| Formula | Symmetry | System | Functional | Remark | Result | measured |
|---|---|---|---|---|---|---|
| Ca2MnPd7P3 | I-4m2 | (101) surface | r²SCAN | - | surface energy per unit area 1.3 J/m2 | - |
| TaRh | P4/mmm | (1 0 1)-oriented surface | RPBE | - | E$_{ads}$(H) from RPBE -0.74 eV | - |
| RbSnBr3 | Pnma | - | r²SCAN | - | stabilisation energy of the self-trapped hole relative to the delocalised hole 0.84 eV; self-trapped hole level depth 2.00 eV | - |
| KCu$_{7}$P$_{16}$ | P1 | - | r²SCAN | - | magnetization M 0.0 μB per atom | - |
| zinc blende GaP | F$\bar{4}$3m | (1 1 0)-oriented surface | HSE06, as a correction to r2SCAN+rVV10 | - | HSE06 depth of the valence band maximum below the vacuum level 5.72 eV; depth of the HSE06 conduction band edge below the vacuum level at the most stable surface 3.51 eV | ionisation energy = 6.01 eV ((110) face), electron affinity = 3.45 eV (single crystal, (110) face, cleaved surface, approximate preliminary value, photoemission) |
| Mn3Fe13 | Amm2 | (011) surface | r²SCAN | - | surface energy per unit area 2.3 J/m2 | - |
| HgCd$_{3}$Te$_{4}$ | I$\bar{4}$2m | - | r2SCAN+rVV10 | - | heat of formation -0.4 eV per atom | - |
| Y$_{16}$FeW$_{7}$O$_{48}$ | P1 | - | r2SCAN0 | - | heat of formation -3.2 eV per atom | - |
| NiIn24Si11S36 | P1 | - | r2SCAN+rVV10 | - | heat of formation -0.6 eV per atom | - |
| ScPtCu$_{2}$ | Pmmn | slab: large | RPBE | −3.74 eV on another face | RPBE ΔΔE_ads (O − OOH) -3.21 eV | - |
| InAl2N3 | Cmc21 | - | r2SCAN, without spin-orbit coupling, averaged at 300 K, over all directions | - | direction-averaged hole mass 1.62 m₀ | - |
| Ba$_{24}$Cr$_{7}$WO$_{48}$ | Cm | - | r²SCAN | - | heat of formation -2.7 eV per atom | - |
| Bi$_{24}$Ga$_{7}$AlO$_{48}$ | Cm | - | r2SCANh | - | cell volume per atom 16 Å³ per atom | - |
| PtS | P4$_{2}$/m | (1 2 1)-oriented surface | the study of adsorption in HSE06+D4 (starting from r2SCAN+rVV10's structures) | - | E$_{ads}$(O) from HSE06+D4 1.46 eV; E$_{ads}$ of CO (HSE06+D4) -1.97 eV; HSE06+D4 adsorption energy difference ΔE_O* − ΔE_CO* 3.43 eV | - |
| Hf$_{2}$Ni$_{2}$Pd | I4/mmm | - | r²SCAN | - | cell volume per atom 16 Å³ per atom | - |
| Pb$_{2}$Bi$_{2}$Te$_{5}$ | P$\bar{3}$m1 | - | HSE06+D3 | - | magnetization M 0.0 μB per atom | - |
| Ba$_{8}$CdSn$_{7}$O$_{16}$ | Cm | - | DD-r2SCANH with spin-orbit coupling | - | calculated VBM–CBM gap 2.2 eV | - |
| AgMg$_{2}$InTe$_{4}$ | I$\bar{4}$2m | - | r2SCANh | - | cell volume per atom 34 Å³ per atom | - |
| BiSc$_{6}$Te$_{5}$ | C2/m | - | r2SCAN+rVV10 | - | elongation of the crystal's equilibrium form 1; equilibrium morphology flatness 1.002; average surface energy of the equilibrium crystal shape 0.58 J/m2; formation energy at a particle size of 5 nm -1.085 eV per atom; degree of sphericity of the equilibrium crystal habit 0.81 | - |
| ScGeSe | P4/nmm | neutral Se vacancy | r²SCAN | - | vacancy-induced change in total magnetic moment 0.00 Bohr magnetons | - |
| Sc$_{4}$Tc$_{6}$Si$_{8}$P | P1 | spin-restricted | r²SCAN | - | ρ 5.98 g cm⁻³; E$_{coh}$ per atom 5.65 eV per atom; electronic density of states at the Fermi level N(E$_{F}$) 0.308 per eV per atom | - |
| langasite-type Sr$_{3}$Ga$_{3}$TaSi$_{2}$O$_{14}$ | - | - | r2SCAN+rVV10 | - | ρ 5.16 g cm⁻³; energy relative to competing phases -21 meV/atom; E$_{coh}$ per atom 6.11 eV per atom | density = 5.12 g/cm³ (langasite type, single crystal, 298 K) |
| Ge$_{4}$TeSe$_{3}$ | Pmn2$_{1}$ | - | G0W0 with spin-orbit coupling | - | calculated VBM–CBM gap 0.8 eV | - |
| Ti7V16WO32 | I-42m | - | r2SCAN+U | - | site magnetic moment (max.) 2.14 Bohr magnetons; magnetic polarization J 0.00 T; E(lowest non-FM order) − E(FM) -195 meV per magnetic atom | - |
| SmNb2N4 | Pnma | (001) surface | r²SCAN | - | E$_{vac}$ − E$_{F}$ 3.0 eV | - |
| NaCu$_{3}$Te$_{2}$ | R$\bar{3}$m | - | r2SCAN+rVV10 | - | heat of formation -0.3 eV per atom | - |
| SrNb2O6 | Pnma | - | r2SCAN, harmonic | - | softest optical mode frequency at the Γ point (r2SCAN, negative for an unstable mode) -57 cm^-1; highest Γ-point phonon frequency without LO-TO splitting (r2SCAN) 879 cm^-1; softest cell-doubling zone-boundary phonon in r2SCAN (imaginary frequencies given as negative) -54 cm^-1; r2SCAN most negative phonon frequency (0 if no imaginary modes) -57 cm^-1; phonon cutoff frequency from r2SCAN 879 cm^-1 | - |
| PrIrSn$_{2}$ | Immm | (1 0 3)-oriented surface | r²SCAN | - | surface energy per unit area 0.9 J/m2 | - |
| monoclinic HfO$_{2}$ | - | Li interstitial defect ($\mathrm{Li_{i}}$) | r2SCAN, against HSE06's band edges | - | donor level below the CBM 0.51 eV; deepest defect level measured from the nearest band edge 0.51 eV | - |
| Ag$_{24}$IrP$_{7}$Te$_{32}$ | P1 | - | HSE | - | calculated VBM–CBM gap 0.6 eV | - |
| Ni$_{2}$Ga | P6$_{3}$/mmc | (11$\bar{2}$0)-oriented surface, spin-restricted | r²SCAN | - | E$_{vac}$ − E$_{F}$ 4.9 eV | - |
| Cs$_{3}$CdTe$_{3}$ | C2/m | - | GGA-PBEsol | - | modulus of rigidity (G) 8 GPa; elastic modulus 20 GPa | - |